{"compound": "MgCu2-type V2Zr", "system": "under biaxial strain of +1.2% in the (001) plane", "method": "r2SCAN", "mean atomic volume [Å³ per atom]": 16.5, "experiment": "unstrained V2Zr (Fd-3m): volume 17.01 Å³/atom (diffraction)"}